1. Cu2GeSe3 [C2]: DFT-r2SCAN enthalpy of formation -0.25 eV per atom [experimental value: Cu2GeSe3 (Cc): formation enthalpy -173.9 kJ/mol (powder, 298 K, EMF with a solid Cu+ electrolyte)]
2. Ag2AuSbTe3 [Cc]: r2SCAN+rVV10, under hydrostatic pressure B (hydrostatic compression) 34 GPa
3. Lu3TaO7 [C2221]: r2SCANh computed energy gap 4.79 eV
4. RbKLaNbO5 [P4/nmm]: DFT-r2SCAN enthalpy of formation -2.89 eV per atom
5. Rb2Sr4PbBi2 [I4/mmm]: DFT-r2SCAN computed energy gap 0.68 eV
6. NaGdAg6O8 [Pm-3]: DFT-r2SCAN enthalpy of formation -0.89 eV per atom
7. U3Rh2AuZn3 [P-62m]: DFT-r2SCAN ρ 12.46 g cm⁻³, E_compound − E_competing phases 0 meV atom⁻¹, cohesive energy 4.35 eV per atom, density of states at the Fermi energy 0.78 per eV per atom
8. LaGa2 [P6/mmm]: PBEsol, harmonic lowest zone-centre optic phonon wavenumber calculated with PBEsol (negative when imaginary) 56 1/cm, ω_max(Γ) (PBEsol, no NAC) 246 1/cm, lowest phonon frequency at cell-doubling q-points (PBEsol, negative if imaginary) -16 1/cm, largest imaginary phonon frequency from PBEsol (shown as negative, 0 if none) -16 1/cm, maximum phonon frequency (PBEsol) 249 1/cm
9. SrIBr [Pbcm]: r2SCAN+rVV10 magnetization M 0.00 μ_B/atom
10. FeCl2 [P21/c], transition: Néel: r2SCAN linear response linear-response Curie–Weiss temperature ΘCW 94 K [experimental value: FeCl2 (R-3m): Curie-Weiss temperature 20.4 K (magnetic susceptibility)]
11. NaPbF3 [R3c], compare: mixture: RPBE RPBE equilibrium volume 18.73 Å3/atom, ΔEf (RPBE) -2.441 eV per atom
12. LiCaNi2P2 [P-3m1]: DFT-r2SCAN enthalpy of formation -0.87 eV per atom
13. Tl2HgGeTe4 [I-42m]: r2SCAN with spin-orbit coupling electronic band gap Eg at the r²SCAN+SOC level 0.10 eV
14. NaCu6Sn2 [P4/mmm]: DFT-r2SCAN ρ 6.97 g cm⁻³, E_compound − E_competing phases 75 meV atom⁻¹, cohesive energy 3.43 eV per atom, density of states at the Fermi energy 0.45 per eV per atom
15. RbLaAlF7 [P21]: r2SCANh enthalpy of formation -4.01 eV per atom
16. beta-BiI [C2/m]: DFT-HSE06 computed min. direct gap 1.26 eV [experimental value: band gap 0.14 eV (ARPES on cleaved)]
17. RbLu2OF5 [Pm]: DFT-r2SCAN enthalpy of formation -3.90 eV per atom
18. ScZrSi2 [Amm2]: DFT-r2SCAN magnetization M 0.00 μ_B/atom
19. Bi4PtBr4 [C2/m]: r2SCAN+D4 magnetization M 0.00 μ_B/atom
20. Li2BaGeS4 [I-42m]: DFT-HSE06 computed min. direct gap 3.25 eV [experimental value: band gap 3.66 eV (powder)]
21. Ag3Au5S4 [P-1]: r2SCAN+rVV10 mean atomic volume 21.3 Å3/atom
22. matlockite-type BaIF: rev-vdW-DF2 enthalpy of formation -3.02 eV per atom
23. double perovskite Ca2MgWO6: DFT-HSE06 enthalpy of formation -2.80 eV per atom
24. Al2CrF9 [P-3m1]: r2SCAN+U mean atomic volume 12.3 Å3/atom